Simulation summary

With r2SCAN meta-GGA, we obtain for MgPd2Sn (space group P63/mmc) a volume per atom of 18.2 Å3/atom.
With r2SCAN meta-GGA, we obtain for InZr4N3 (space group P-6m2) (no spin) a volume per atom of 14.8 Å3/atom.
Calculations on Rh2Pb3 (space group P-3m1, No. 164) with r2SCAN+rVV10 yield a volume per atom of 21.6 Å3/atom.
Calculations on the NV⁻ defect with Sn(side) and Sn(back) in 3C-SiC (5.82% ¹³C, 1% ²⁹Si) strained by (+1.2, +0.6, 0)% with VASP (HSE06) and PyCCE yield an isotropic ¹³C HFCC at C1 of 121 MHz, a nuclear-spin memory qubits per defect center of 0.708 and a spin dephasing time T2* of 1.11 µs.
With r2SCAN meta-GGA, we obtain for zirconium silicon telluride (space group I4/mmm, No. 139) a theoretical density of 5.30 g/cm3, a decomposition energy (negative if stable) of 15 meV per atom, a cohesion energy of 5.09 eV per atom and an electronic density of states at the Fermi level N(EF) of 0.25 per eV per atom. When ZrSiTe (tetragonal, P4/nmm) is measured, the density is 6.309 g/cm³ (X-ray density from lattice parameters).
Calculations on the (001) facet of CsPtGa (space group P4/nmm, No. 129) with DFT (PBE) yield a surface energy γ of 0.04 J m-2.
Calculations on NaErCdF6 (space group P3, No. 143) with r2SCAN meta-GGA yield a theoretical density of 6.54 g/cm3 and a decomposition energy (negative if stable) of 0 meV per atom.
Calculations on CsScW2O8 (space group P-3m1, No. 164) with r2SCAN meta-GGA yield a r2SCAN high-frequency relative permittivity of 2.84.
Calculations on K4Na5Lu9O18 (space group C2/m, No. 12) with DFT (PBEsol) yield a theoretical density of 7.05 g/cm3.
With HSE06 hybrid DFT, we obtain for α-LiMgP a calculated band gap Eg of 2.15 eV. In experiments on LiMgP (F-43m), the band gap is 2.43 eV (optical).
With VASP (PBEsol), we obtain for MoTe2 (dopant: Sb, doping density: 10^15.8/cm³, growth: 800 °C at anion share 0.4) (remark: an upper limit) a log10 of the compensating charge concentration in cm⁻³ of 12.
Calculations on Tm5Pd2Tl (space group I4/mcm) with r2SCAN meta-GGA yield a volume per atom of 24.5 Å3/atom.
Calculations on ballistically displaced Tl in GaAs subjected to −0.2% strain with VASP (LDA) yield a threshold electron beam energy for displacement damage of 678 keV, a formation energy of the Frenkel defect of 5.05 eV, a recombination barrier of 0.248 eV and a pair relaxation volume ΔV_rel of -3.59 Å³.
Calculations on H3CO–Si–NH–Si–OCH3 dimers at −1% strain with DFT (PBE) yield a destabilisation due to strain and steric congestion of 0.43 eV per dimer and an ionization energy of 3.42 eV.
With HSE06 hybrid DFT, we obtain for ZnNiSb2F16 (space group P-1, No. 2) a calculated band gap Eg of 3.11 eV.
With r2SCAN meta-GGA, we obtain for CsIr2As2 (space group I4/mmm) a formation enthalpy of -0.57 eV per atom.